We ran TPSS on AuAg in P$\bar{6}$m2, No. 187 and found that its average volume per atom is 17 Å³ per atom.

We ran PET-OMAD-S (machine-learned potential) on MgZn2Se3 in Imm2 and found that its average volume per atom is 24 Å³ per atom.

When AgCu$_{2}$AlO$_{4}$ in I$\bar{4}$2m, No. 121 is calculated with HISS, the average volume per atom is 11 Å³ per atom.

We ran MEAM (force field) on B2 TiCo in Pm$\bar{3}$m, No. 221 and found that its average volume per atom is 12 Å³ per atom.

We ran GGA-PBEsol on Ag$_{4}$Al$_{4}$S$_{5}$O$_{3}$ in P1, No. 1 and found that its average volume per atom is 18 Å³ per atom.

When Cu2ZnSnS2Se2 in C2 is calculated with SevenNet-l3i5 (machine-learned potential), the average volume per atom is 22 Å³ per atom.

When LiSr$_{2}$NSe in P4/mmm, No. 123 is calculated with LDA, the average volume per atom is 21 Å³ per atom.

When BeHg$_{4}$S$_{3}$Te$_{2}$ in R3m, No. 160 is calculated with HSE06, the average volume per atom is 27 Å³ per atom.

We ran GGA-PBEsol on La2Al2Se3S in Cm and found that its average volume per atom is 23 Å³ per atom.

We ran r²SCAN on D022 VPd3 in I4/mmm and found that its average volume per atom is 14 Å³ per atom. Measurements on it find a volume of 14.34 Å³/atom (diffraction).

We ran PET-OMat-S (machine-learned potential) on BeZnGe$_{2}$As$_{4}$ in I$\bar{4}$2m, No. 121 and found that its average volume per atom is 22 Å³ per atom.

When HfO2 in P42/nmc is calculated with r²SCAN, the average volume per atom is 11 Å³ per atom. Experimentally, HfO2 (P21/c) has a volume of 11.53 Å³/atom (diffraction).

When PtNiAl$_{2}$ in Fm$\bar{3}$m, No. 225 is calculated with optB86b-vdW, the average volume per atom is 13 Å³ per atom.

We ran HSE06+D3(BJ) on vanadium disulfide in R$\bar{3}$m, No. 166 and found that its average volume per atom is 17 Å³ per atom.

We ran HSE06 on Hf$_{2}$SiGeO$_{8}$ in I$\bar{4}$m2, No. 119 and found that its average volume per atom is 11 Å³ per atom.

We ran MACE-MPA-0 (machine-learned potential) on Zn$_{2}$HgSe$_{2}$Te in Cm, No. 8 and found that its average volume per atom is 28 Å³ per atom.

When Y$_{4}$Te$_{3}$Se$_{3}$S in C2, No. 5 is calculated with LDA, the average volume per atom is 27 Å³ per atom.

When InGa$_{2}$Al$_{3}$Sb$_{6}$ in P3m1, No. 156 ((11$\bar{2}$0) plane strained biaxially by -2%) is calculated with GGA-PBEsol, the average volume per atom is 29 Å³ per atom.

We ran SCAN+rVV10 on TaTe2H in R3m and found that its average volume per atom is 20 Å³ per atom.

When GeSi7 in P3m1 (-0.5% biaxial strain in the (10-10) plane) is calculated with Tersoff (force field), the average volume per atom is 20 Å³ per atom.

When TiPdAl in P63/mmc (+2% biaxial strain in the (0001) plane) is calculated with GGA-PBEsol, the average volume per atom is 15 Å³ per atom.

We ran GGA-PBEsol on Ga$_{4}$AlN$_{4}$Sb in Imm2, No. 44 and found that its average volume per atom is 13 Å³ per atom.

When Ba$_{3}$Ti$_{2}$O$_{7}$ in Fmm2, No. 42 (-1.5% [010] uniaxial strain) is calculated with GGA-PBEsol, the average volume per atom is 14 Å³ per atom.

We ran LDA on PbZn2Te3 in Imm2 and found that its average volume per atom is 32 Å³ per atom.

When beta-tin in I4$_{1}$/amd, No. 141 (+1.5% [100] uniaxial strain) is calculated with HSE06, the average volume per atom is 27 Å³ per atom. Experiment gives unstrained Sn (I41/amd) a volume of 27.06 Å³/atom (298 K, diffraction).

We ran LDA on In$_{3}$AlSbPAs$_{2}$ in Cm, No. 8 and found that its average volume per atom is 27 Å³ per atom.

When SrCu2Sn2 in C2/m is calculated with WC, the average volume per atom is 22 Å³ per atom.

We ran r²SCAN on BaPdAg2 in R-3m and found that its average volume per atom is 26 Å³ per atom.

We ran r²SCAN+D3(BJ) on vacancy-ordered double perovskite cesium hexachlorotitanate and found that its average volume per atom is 30 Å³ per atom. Experiment gives it a volume of 29.64 Å³/atom (diffraction).

When TaAl in P2$_{1}$/m, No. 11 is calculated with MS-B86bl, the average volume per atom is 17 Å³ per atom.

When Cs2NaAsCl6 in Fm-3m is calculated with GGA-PBEsol, the average volume per atom is 28 Å³ per atom.

When Cd$_{2}$Hg$_{2}$SeTe$_{3}$ in R3m, No. 160 is calculated with HSE06, the average volume per atom is 34 Å³ per atom.